Computed values

Task: estimate the DFT-PBE result for the (100) face of Ga3PAs2 in #44 (6.0 Å thin film).
Answer: calculated band gap 0.39 eV

In experiments on bulk PdSn (B31, Pnma), the band gap is 0 eV (a metal, no gap).
Q: What does DFT-r2SCAN give for the (100) surface of PdSn in Pnma (12.2 Å film)?
A: The calculated band gap is 0.00 eV.

Task: estimate the DFT-r2SCAN result for Ti2N2S in #36.
Answer: calculated band gap 1.57 eV

In the lab, bulk NbSe2 (P-6m2) shows a band gap of 0 eV (a metal, no gap).
Task: estimate the r2SCAN+D3(BJ) result for a sheet of 4H-NbSe2 in P-6m2 (2 layers).
Answer: calculated band gap 0.00 eV

Task: estimate the SCAN result for BiSb3Se2Te4 in #8 (remark: doubtful: the gap is so narrow that the bands may be crossed or inverted).
Answer: calculated band gap 0.11 eV

Task: estimate the GLLB-SC result for the (100) face of Ge2Si3 in #12 (H-terminated 11.4 Å slab).
Answer: calculated band gap 1.72 eV

Q: What does rVV10 give for Zr2CN in P4/mmm?
A: The calculated band gap is 0.00 eV.

Task: estimate the DFT-PBE result for the (100) surface of Sc2Ni2Sn in P4/mbm (7.1 Å film).
Answer: calculated band gap 0.00 eV

Task: estimate the DFT-HSE06 result for a thin film exposing the (111) face of SrF2 (thickness ≈ 10 Å).
Answer: calculated band gap 8.10 eV

In experiments on AlGaO3 (alloy, R-3c), the band gap is 6.45 eV (film, XPS energy-loss onset).
Task: estimate the PBE+D3(BJ) result for monoclinic AlGaO3 in #12.
Answer: calculated band gap 3.38 eV

Q: What does DFT-PBE give for the (100) face of SiSn in #25 (H-terminated 14.9 Å slab)?
A: The calculated band gap is 0.68 eV.

Measurements on CuAl0.5Ga0.5Se2 (alloy) find a band gap of 2.21 eV (single crystal, 10 K, from A exciton series, wavelength-modulated reflectivity).
Q: What does vdW-DF-C09 give for Cu2AlGaSe4 in #82?
A: The calculated band gap is 0.58 eV.

Q: What does DFT-PBE give for TaPb2SiGe4 in #111?
A: The calculated band gap is 0.00 eV.

Task: estimate the DFT-HSE06 result for the (11-20) surface of HgZnSe2 in R3m (8.3 Å film).
Answer: calculated band gap 1.93 eV

Task: estimate the DFT (LDA) result for a (111) film of CeAl3 (about 10 Å thick, with Mg for the outermost Ce).
Answer: calculated band gap 0.00 eV

Task: estimate the r2SCAN+rVV10 result for TiGeSi2N4O2 in #1.
Answer: calculated band gap 3.09 eV

Experimentally, GaN (P63mc) has a band gap of 3.39 eV (2H, 300 K).
Q: What does HSE06@PBE give for hexagonal GaN?
A: The calculated band gap is 3.20 eV.

Experiment gives Mo0.5W0.5Se2 (monolayer, P63/mmc) an optical gap of 1.63 eV (monolayer, 12 K, photoluminescence).
Q: What does PBE+D3(BJ) give for a 2D slab of WMoSe4 in #51 (2 ML)?
A: The calculated band gap is 1.12 eV.

Task: estimate the DFT-HSE06 result for the (100) surface of Pb6S3SeTe2 in C2/m (13.2 Å film).
Answer: calculated band gap 1.46 eV

Experiment gives SnSSe (alloy, P-3m1) a band gap of 1.59 eV (nanostructure, diffuse reflectance).
Q: What does HSE06@PBE give for a sheet of SnSSe in Cm (2 layers)?
A: The calculated band gap is 1.51 eV.

Task: estimate the PBE0 result for K3TeH in #221.
Answer: calculated band gap 4.64 eV

In experiments on Sb2SeTe2 (R-3m), the band gap is 0.34 eV (296 K, optical transmission).
Q: What does r2SCAN+D4 give for tetradymite-type Sb2SeTe2?
A: The calculated band gap is 0.00 eV.

Task: estimate the GLLB-SC result for the (010) face of GeSi2 in #74 (H-terminated 5.8 Å slab).
Answer: calculated band gap 2.14 eV

Q: What does DFT-r2SCAN give for InCl in #63?
A: The calculated band gap is 1.41 eV.

Q: What does DFT-PBE give for the (11-20) face of SnCdTe2 in #166 (8.6 Å thin film)?
A: The calculated band gap is 0.00 eV.

Measurements on bulk HfSiO4 (amorphous) find a band gap of 6.0 eV.
Task: estimate the DFT-PBE result for the (110) face of hafnon (HfSiO4) (7.0 Å thin film).
Answer: calculated band gap 4.21 eV

Experiment gives bulk MgSe (zinc blende, F-43m) a band gap of 4.05 eV (300 K).
Q: What does PBE+D3(BJ) give for the (110) surface of zinc-blende MgSe in F-43m (8.4 Å film)?
A: The calculated band gap is 2.77 eV.

Q: What does DFT-PBEsol give for Pb5S2Se3 in #139?
A: The calculated band gap is 0.16 eV.

Q: What does GW (G0W0@PBE) give for Y3InN4 in #47?
A: The calculated band gap is 1.33 eV.

Experimentally, Bi2Se3 (quintuple-layer structure, R-3m) has a band gap of 0.3 eV (ARPES).
Q: What does HSE06@PBE give for Bi2Se3 in #62?
A: The calculated band gap is 1.41 eV.

Q: What does DFT-r2SCAN give for Hf3Ge2SiN8 in #12?
A: The calculated band gap is 1.65 eV.

Experimentally, bulk ScN (Fm-3m) has a band gap of 0.9 eV.
Task: estimate the DFT (LDA) result for the (110) surface of rock-salt ScN in Fm-3m (7.9 Å film).
Answer: calculated band gap 0.00 eV